- In$_{3}$MgSr (I-4m2, tetragonal): rSCAN average DOS within approximately ±0.2 eV of the Fermi level 0.246 states/eV per atom
- hexagonal GePd$_{2}$ (P-62m, hexagonal), -2% biaxial strain parallel to (0001): LAK calculated band gap 0.00 eV
- GeO$_{4}$Ti (Pmmm, orthorhombic): r2SCAN atomic volume 9.9 Å³ per atom
- Co3Pt6Cu2Ni (C2/m): MACE-MPA-0 (machine-learned potential) compression modulus 220 GPa
- tantalum nitride (TaN) (P-62m, hexagonal), -0.8% biaxial strain parallel to (0001): PBEsol (remark: without LO-TO splitting) maximum zone-center phonon frequency (no LO-TO splitting) 723 cm-1
- N$_{2}$Sc$_{2}$Zr (R-3m, rhombohedral): rVV10 (remark: without LO-TO splitting) maximum zone-center phonon frequency (no LO-TO splitting) 488 cm-1
- AlCuLaSi$_{2}$ (I4mm, tetragonal), at the lattice parameters of LaPtAlSi$_{2}$: PBEsol ρ(300 K) 20.4 μΩ cm
- K2ZnS2 (Ibam): DD-RSH-CAM calculated band gap 4.88 eV; vs measured: band gap = 3.9 eV (powder, diffuse reflectance)
- GaIn$_{3}$S$_{3}$Se$_{3}$ (R3, rhombohedral), -2% biaxial strain parallel to (0001): HSE06 calculated smallest valence-to-conduction band gap at the same k-point 0.413 eV, strain energy 9.150 meV per atom, mean in-plane normal stress in the tension-positive convention -3.278 GPa
- AlIr$_{4}$Si$_{2}$SnSr$_{4}$ (I4mm, tetragonal): LAK formation enthalpy -0.68 eV per atom
- GdO$_{2}$Sc (R-3m, rhombohedral): PBEsol lowest zone-center optical phonon frequency (negative if imaginary) 130.0 cm-1
- BTe (P-3m1): CAM-B3LYP calculated smallest valence-to-conduction band gap at the same k-point 6.290 eV
- PbSe$_{5}$Sn$_{4}$ (C2/m, monoclinic): PET-MAD-S 1.6 (machine-learned potential) compression modulus 49 GPa
- YO2 (C2/m): optB86b-vdW (remark: doubtful: it includes the strain energy of another functional's geometry) formation enthalpy -3.26 eV per atom
- Mo$_{2}$Nb$_{5}$V (C2, monoclinic), -4.5% uniaxial deformation along [100], cell otherwise fixed: PET-OMat-S (machine-learned potential) lowest zone-center optical phonon frequency (negative if imaginary) 151.3 cm-1
- Cd$_{6}$S$_{3}$Se$_{2}$Te (P1, triclinic): DD-r2SCANH calculated smallest valence-to-conduction band gap at the same k-point 1.868 eV
- Cd$_{5}$S$_{4}$Se$_{2}$Zn (Pmm2, orthorhombic): WC hole effective mass m$_{h}$* harmonically averaged over directions 0.252 m0
- Ag$_{3}$AuLa$_{2}$Si$_{4}$ (C222, orthorhombic), under 4.5 GPa pressure: HSE06 atomic volume 18.9 Å³ per atom
- BaSr (Pm-3m): PET-OMAD-S (machine-learned potential) shear modulus (VRH average) 5.63 GPa, Hill Young's modulus E$_{H}$ 14.27 GPa, second-order elastic constant C$_{11}$ 13.92 GPa, second-order elastic constant C$_{12}$ 8.36 GPa, second-order elastic constant C$_{44}$ 9.01 GPa, Poisson's ratio ν$_{H}$ in the Hill approximation 0.267
- lutetium pyrosilicate (Lu$_{2}$Si$_{2}$O$_{7}$) (C2/m, monoclinic), -3% biaxial strain parallel to (100): DD-RSH-CAM+SOC calculated smallest valence-to-conduction band gap at the same k-point 8.572 eV; vs measured: unstrained Lu2Si2O7 (C2/m): optical gap = 7.15 eV (10 K, exciton peak in synchrotron VUV luminescence excitation)
- Ga$_{4}$Mn (Im-3m, cubic), +2% biaxial strain parallel to (001): PBEsol calculated band gap 0.00 eV; vs measured: unstrained Ga4Mn (Im-3m): band gap = 0 eV (a metal, no gap)
- Cs2TiBr5I (I4mm), +1% biaxial strain in the (110) plane, other dimensions held: PBEsol (remark: without LO-TO splitting) maximum zone-center phonon frequency (no LO-TO splitting) 253 cm-1
- AlB$_{3}$P$_{2}$Sb$_{2}$ (Cmm2, orthorhombic): PET-MAD-S 1.6 (machine-learned potential) formation enthalpy 0.14 eV per atom
- S$_{5}$TeTi$_{2}$W (P3m1, trigonal), at the lattice parameters of WMo$_{2}$S$_{5}$Te: r2SCAN+D3(BJ) average DOS within approximately ±0.2 eV of the Fermi level 0.387 states/eV per atom, spin polarization ratio near the Fermi energy 35.16 %, maximum spin magnetic moment on a single atom 0.489 Bohr magnetons
- AsFLaPt (P4/nmm, tetragonal): r2SCAN+SOC (remark: doubtful: it includes the strain energy of another functional's geometry) formation enthalpy -2.14 eV per atom
- Al$_{2}$Mg$_{2}$S$_{3}$Te$_{2}$ (P-3m1, trigonal), -2.4% biaxial strain parallel to (0001): optB86b-vdW strain energy 10.22 meV per atom, mean in-plane normal stress in the tension-positive convention -2.909 GPa
- Ba$_{2}$PdSe (R-3m, rhombohedral): r2SCANh calculated smallest valence-to-conduction band gap at the same k-point 1.457 eV
- LiAu2BiCl6 (R-3): PBEsol formation enthalpy -0.74 eV per atom
- AsBiIrLiO$_{6}$ (R3, rhombohedral): PBEsol second-order elastic constant C$_{44}$ 36.34 GPa, highest phonon frequency at q = 0 for the cell used in the calculation 639.4 cm-1, Poisson's ratio ν$_{H}$ in the Hill approximation 0.295, speed of sound (longitudinal, polycrystalline) 4.426 km s⁻¹, v$_{t}$ (polycrystal) 2.386 km s⁻¹, Debye temperature (elastic) 344.0 K
- F$_{6}$KNaTi (P312, trigonal), +1% biaxial strain parallel to (10-10): LDA calculated band gap 5.00 eV
- Cr$_{2}$Tl (I4/mmm, tetragonal): PET-OMat-S (machine-learned potential) atomic volume 16.7 Å³ per atom
- Hg$_{2}$MgS$_{3}$ (Cc, monoclinic): r2SCAN-L calculated band gap 0.88 eV